{"formula": "monoclinic B6P5As", "sg": "Cm", "xc": "r2SCAN", "hole effective mass mh* harmonically averaged over directions [m_e]": 0.264}
{"formula": "CdCuSSe", "sg": "P3m1", "case": "at 4 GPa", "xc": "PBEsol", "volume [Å³ per atom]": 20}
{"formula": "trigonal ordered Ta1.5Nb1.5C2", "sg": "P3m1", "xc": "PET-OMAD-S (machine-learned potential)", "remark": "without LO-TO splitting", "highest-frequency Γ mode without LO–TO splitting [cm-1]": 672}
{"formula": "orthorhombic ordered Ge0.5Si0.5O2", "sg": "Cmmm", "case": "+1% isotropic strain within the (001) plane", "xc": "GW (G0W0 from PBEsol)", "calculated lowest direct band-gap energy E_dir [eV]": 5.403}
{"formula": "trigonal HfS2", "sg": "P-3m1", "case": "in the unit cell of HfSe2", "xc": "optB88-vdW", "G_Hill [GPa]": 15.58, "VRH Young's modulus [GPa]": 34.65, "C11 [GPa]": 107.5, "C12 [GPa]": 12.48, "C13 [GPa]": -2.56}
{"formula": "monoclinic Mg2CdZnO4", "sg": "C2/m", "case": "+1% isotropic strain within the (100) plane", "xc": "CHGNet 0.3.0 (machine-learned potential)", "E(ε) − E(0) [meV atom⁻¹]": 0.956, "average in-plane normal stress (+ tensile, − compressive) [GPa]": 1.561}
{"formula": "orthorhombic ZnSb", "xc": "r2SCAN", "d_max from Zn to its first coordination shell [angstrom]": 2.860}
{"formula": "ordered In0.5Ga0.5S", "case": "ultrathin sheet", "xc": "HSE06@PBE", "calculated lowest direct band-gap energy E_dir [eV]": 3.075}
{"formula": "macedonite (PbTiO3)", "case": "under uniaxial strain of +4.5% in the [110] direction, other dimensions fixed", "xc": "PBEsol", "remark": "doubtful", "low-frequency dielectric constant": 130, "experimental value": "unstrained PbTiO3 (tetragonal perovskite, P4mm): static permittivity = 200 (298 K)"}
{"formula": "tetragonal BaFe2P2", "sg": "I4/mmm", "case": "P = 2.5 GPa", "xc": "PBEsol", "volumetric change [%]": -2.457}
{"formula": "CsF", "case": "sheet", "xc": "HSE06@PBE", "calculated electronic band gap [eV]": 6.1}
{"formula": "rhombohedral NaLiNb2O6", "sg": "R3", "case": "under uniaxial strain of +2% in the [0001] direction, other dimensions fixed", "xc": "PBEsol", "E(ε) − E(0) [meV atom⁻¹]": 2.462, "stress along the uniaxial loading direction (positive for tension) [GPa]": 3.916}
{"formula": "rhombohedral perovskite LaMnO3", "xc": "RPBE", "total magnetic moment per atom [Bohr magnetons per atom]": 0.8}
{"formula": "monoclinic IrPtNi6Si8", "sg": "Pm", "case": "-2.4% isotropic strain within the (001) plane", "xc": "PET-OMat-S (machine-learned potential)", "volume [Å³ per atom]": 13}
{"formula": "trigonal Nb2Pt3SSe9", "sg": "P3m1", "case": "in the unit cell of V2Pt3SSe9", "xc": "optB88-vdW", "near-Fermi-level density of states (DOS, window half-width ≈ 0.4 eV) [states/eV per atom]": 0.429}
{"formula": "trigonal LiNbO3", "case": "-0.75% isotropic strain within the (0001) plane", "xc": "MACE-MPA-0 (machine-learned potential)", "E(ε) − E(0) [meV atom⁻¹]": 0.806, "average in-plane normal stress (+ tensile, − compressive) [GPa]": -1.554}
{"formula": "cubic Ca", "sg": "Fm-3m", "case": "P = 8 GPa", "xc": "PBE", "volume [Å³ per atom]": 31}
{"formula": "trigonal PbTa4C4Sn", "sg": "P3m1", "xc": "r2SCAN", "near-Fermi-level density of states (DOS, window half-width ≈ 0.2 eV) [states/eV per atom]": 0.184}
{"formula": "cubic Cs2AgSbBr6", "xc": "PET-OMat-S (machine-learned potential)", "longitudinal wave speed cL in a polycrystal [km s⁻¹]": 2.724, "transverse wave speed cT in a polycrystalline solid [km s⁻¹]": 1.304, "Debye temperature from elastic constants [K]": 131.3}
{"formula": "trigonal Ti2ZrS6", "sg": "P-3m1", "xc": "MACE-MPA-0+D3(BJ) (machine-learned potential)", "formation energy [eV/atom]": -1.4}
{"formula": "one-dimensional long-period superstructure PdCu3", "sg": "P4/mmm", "xc": "PBE", "lattice parameter a [angstrom]": 3.734, "c-axis length [angstrom]": 25.89, "mass density [g/cc]": 9.568, "mean nearest-neighbor separation [angstrom]": 2.626, "smallest separation between any palladium atom and another atom [angstrom]": 2.622}
{"formula": "hexagonal SnO2", "sg": "P6422", "xc": "PBEsol", "volume [Å³ per atom]": 23, "experimental value": "SnO2 (P42/mnm): volume = 11.92 Å³/atom (diffraction)"}
{"formula": "rhombohedral Cd2Hg3S3Se2", "sg": "R3m", "xc": "MACE-MPA-0 (machine-learned potential)", "G_Hill [GPa]": 13.41, "VRH Young's modulus [GPa]": 36.57, "C11 [GPa]": 63.34, "C12 [GPa]": 39.10, "C13 [GPa]": 30.53, "C33 [GPa]": 75.01}
{"formula": "trigonal ScInAl2O6", "sg": "P-3m1", "case": "P = 3 GPa", "xc": "PBEsol", "lattice parameter a [angstrom]": 3.225, "c-axis length [angstrom]": 11.64, "mass density [g/cc]": 4.906, "mean nearest-neighbor separation [angstrom]": 1.915, "shortest bond length from In to its first coordination sphere [angstrom]": 2.161, "d_max from In to its first coordination shell [angstrom]": 2.161}
{"formula": "rhombohedral Y3Sc2N5", "sg": "R-3m", "xc": "PET-OMAD-S+D3(BJ) (machine-learned potential)", "G_Hill [GPa]": 137.1, "VRH Young's modulus [GPa]": 329.0, "C11 [GPa]": 354.1, "C12 [GPa]": 91.27, "C13 [GPa]": 96.90, "C33 [GPa]": 363.4}
{"formula": "tetragonal SrCaVO4", "sg": "I4mm", "case": "strained +3% in shear between [110] and [001]", "xc": "LDA", "near-Fermi-level density of states (DOS, window half-width ≈ 0.2 eV) [states/eV per atom]": 0.329, "spin polarization near the Fermi level [%]": 69.94, "maximum site-projected spin moment [Bohr magnetons]": 0.530, "E(ε) − E(0) [meV atom⁻¹]": 2.512, "shear component of the stress tensor [GPa]": 2.267}
{"formula": "cubic BaZrO3", "xc": "PBEsol", "volume [Å³ per atom]": 15, "experimental value": "volume = 14.73 Å³/atom (diffraction)"}
{"formula": "KCuH3", "sg": "I4/mcm", "case": "+2.4% uniaxial strain along [110], other dimensions held", "xc": "r2SCAN", "remark": "doubtful: the cells may differ in a second way, such as a distortion that only some of them made, so their differences needn't come from the stated change; without LO-TO splitting", "highest-frequency Γ mode without LO–TO splitting [cm-1]": 1654}
{"formula": "monoclinic NaLi2Sc3N3Cl3", "sg": "Cm", "case": "+1.2% isotropic strain within the (010) plane", "xc": "HSE06", "calculated electronic band gap [eV]": 4.8}
{"formula": "tetragonal ordered In0.5Al0.5Sb", "sg": "P-4m2", "case": "-1.5% isotropic strain within the (001) plane", "xc": "PBE", "E(ε) − E(0) [meV atom⁻¹]": 3.098, "average in-plane normal stress (+ tensile, − compressive) [GPa]": -1.051}
{"formula": "orthorhombic AlZn", "sg": "Pmma", "xc": "PBE", "volume [Å³ per atom]": 16}
{"formula": "rhombohedral ordered Mg0.4Zn0.6O", "sg": "R3m", "case": "-1.6% isotropic strain within the (0001) plane", "xc": "rigid-ion Morse (force field)", "E(ε) − E(0) [meV atom⁻¹]": 4.589, "average in-plane normal stress (+ tensile, − compressive) [GPa]": -3.949}